Simulation summary

1. B2 ScAg (space group Pm-3m), +1% uniaxial strain along [001]: PBE DOS within ~0.2 eV of EF 0.871 states/eV per atom, average Fermi velocity 4.279 10⁵ m/s, Drude ħω_p (rms average over x, y and z) 4.816 eV, in-plane Drude plasma frequency 4.795 eV, Drude plasma energy ħω_p along the c axis 4.857 eV, orientationally averaged ρλ figure of merit 10.68 10⁻¹⁶ Ω m²
2. B2 ZrRu: r2SCAN DOS within ~0.2 eV of EF 0.258 states/eV per atom, average Fermi velocity 7.448 10⁵ m/s
3. gamma-TiCu (space group P4/nmm, No. 129): r2SCAN DOS within ~0.2 eV of EF 0.582 states/eV per atom, average Fermi velocity 3.900 10⁵ m/s
4. A15 Zr3Au (space group Pm-3n, No. 223): PBEsol DOS within ~0.2 eV of EF 1.073 states/eV per atom, shear modulus (VRH average) 59.73 GPa, Hill-averaged Young's modulus 155.3 GPa, C11 241.8 GPa, C12 73.49 GPa, C44 47.34 GPa
5. trigonal TiMoGe (space group P3m1, No. 156): PW91 DOS within ~0.2 eV of EF 0.680 states/eV per atom, average Fermi velocity 2.802 10⁵ m/s
6. fluorite-type LaH2 (space group Fm-3m): r2SCAN DOS within ~0.2 eV of EF 0.305 states/eV per atom, average Fermi velocity 5.327 10⁵ m/s, Drude ħω_p (rms average over x, y and z) 3.974 eV, orientationally averaged ρλ figure of merit 17.31 10⁻¹⁶ Ω m²; vs experiment: LaH2 (Fm-3m): plasma energy 3.88 eV (film, ellipsometry)
7. tetragonal LaPd2Ge2 (space group I4/mmm, No. 139): SCAN DOS within ~0.2 eV of EF 0.510 states/eV per atom
8. B2 VRu (space group Pm-3m, No. 221): r2SCAN DOS within ~0.2 eV of EF 1.488 states/eV per atom, average Fermi velocity 3.235 10⁵ m/s, Drude ħω_p (rms average over x, y and z) 6.081 eV, orientationally averaged ρλ figure of merit 5.105 10⁻¹⁶ Ω m²
9. hexagonal TaW2CN2 (space group P-6m2, No. 187), same cell size and shape as TaNb2CN2: LDA DOS within ~0.2 eV of EF 0.320 states/eV per atom
10. tetragonal SrSi2 (space group I41/amd, No. 141), same cell size and shape as LaSi2: PW91 DOS within ~0.2 eV of EF 0.261 states/eV per atom
11. hexagonal Mo2SbP (space group P-6m2, No. 187): LDA DOS within ~0.2 eV of EF 0.577 states/eV per atom, average Fermi velocity 4.938 10⁵ m/s
12. YAg2 (space group I4/mmm), on the lattice of ScAg2: PBE DOS within ~0.2 eV of EF 0.387 states/eV per atom, average Fermi velocity 5.927 10⁵ m/s